Calculated properties

Crystal & Symmetry & Method & Cell volume per atom [Å^3/atom] & experiment \\
\hline
Cs2O2 & Immm & r2SCAN+rVV10 & 25.4 & volume 26.11 Å³/atom (diffraction) \\
KFeRuO4 & I-4 & GGA-PBE & 17.9 & - \\
UCI & C2/m, #12 & r2SCAN+rVV10 & 24.3 & - \\
antifluorite Na2S & Fm-3m & r²SCAN & 23.0 & volume 23.39 Å³/atom (diffraction) \\
Co$_2$Sr$_2$O$_5$ & Cmcm, #63 & r2SCAN+U & 13.0 & Co2Sr2O5 (Ima2): volume 13.36 Å³/atom (diffraction) \\
Mg2RhAg & Fm-3m & GGA-PBE & 16.6 & - \\
BiMgK & P4/nmm, #129 & GGA-PBE & 34.5 & - \\
AlLa$_3$ & Pmmn, #59 & r²SCAN & 30.7 & - \\
Au$_3$AgI$_4$ & C2/m, #12 & HSE06+D3 & 31.2 & - \\
PtRh$_3$Ni$_4$ & C222, #21 & r²SCAN & 12.6 & - \\
NaTa2S4 & Pmm2 & r²SCAN & 20.4 & - \\
NaVO$_5$As & P2$_1$/c, #14 & r²SCAN & 11.8 & - \\
LiCuMoO4 & I-4 & GGA-PBE & 14.0 & - \\
BeGeF4 & P21/m & r2SCAN+rVV10 & 12.9 & - \\
Fe$_2$CaO$_4$ & I4$_1$/amd, #141 & GGA-PBE & 12.3 & - \\
Hg$_2$TlSbTe$_4$ & R$\bar{3}$m, #166 & r2SCAN+rVV10 & 34.4 & - \\
alpha-CuAlBr4 & P-42c & GGA-PBE & 31.6 & volume 29.04 Å³/atom (293 K, diffraction) \\
PtSrO$_3$ & Cmcm, #63 & vdW-DF3-opt2 & 12.5 & - \\
Ni$_3$Na$_5$F$_{18}$ & P312, #149 & r2SCAN+U & 12.3 & - \\
LiHSe & P4/nmm & r2SCAN+rVV10 & 18.2 & - \\
MnAsO4 & P21/c & r2SCAN+U & 9.8 & - \\
TlMoCl6 & Cm & HSE & 32.1 & - \\
BiPb$_2$O$_2$I$_3$ & P4mm, #99 & r2SCAN+rVV10 & 27.6 & - \\
CrMn$_2$Rb$_2$S$_4$ & Ima2, #46 & r²SCAN & 24.3 & - \\